Calculated properties

At the HSE06+BSE level, Be2SeS (Imma, no. 74) shows a BSE refractive index at 589 nm of 2.431.
At the DFT (r2SCAN) level, Mn2CoZn (P4mm, no. 99) (under an applied pressure of 2.5 GPa) shows a net magnetization of 2.16 Bohr magnetons per atom.
At the DFT (r2SCAN) level, baddeleyite-type TaNO shows a cell length a of 4.971 Å, a b lattice parameter of 5.035 Å, a c-axis length of 5.186 Å, a calculated density of 10.95 g cm⁻³, a mean nearest-neighbor separation of 2.022 Å and a cell angle beta (conventional cell) of 99.64 degrees. As measured, it has a = 4.967, b = 5.035, c = 5.183 Å (baddeleyite (monoclinic), 300 K, powder XRD, on the paper's own axes).
According to DFT (r2SCAN), C40 CrSi2 (+3% uniaxial strain parallel to [11-20]) has a volume of 11.8 Å^3/atom. Experiment gives unstrained CrSi2 (P6422) a volume of 12.02 Å³/atom (diffraction).
At the DFT (r2SCAN) level, MgGeAs2 (I-42d, no. 122) (under an applied pressure of 3 GPa) shows a min. optical phonon freq. at Γ (imag. as negative) of 69.92 cm⁻¹.
At the DFT-PBEsol level, GaSiO3 (P-31m) shows a CBM effective mass of 0.39 mₑ.
According to SevenNet-0 (machine-learned potential), TaPtAl (F-43m, no. 216) (-1.2% uniaxial strain parallel to [110]) has a strain energy of 0.720 meV/atom and a uniaxial stress (tension positive) of -0.941 GPa.
At the PET-OMat-S (machine-learned potential) level, Ta2FeCoPd4 (Cmmm, no. 65) shows a formation enthalpy of -0.27 eV per atom.